First-principles data

Crystal; Space group; Case; Method; Theoretical E_g^dir [eV]; expt.
beta-Si3N4; P63/m; started as P63/m; PBEsol; 4.380; Si3N4 (cubic spinel, Fd-3m): band gap = 4.8 eV (powder, soft X-ray absorption and emission spectroscopy)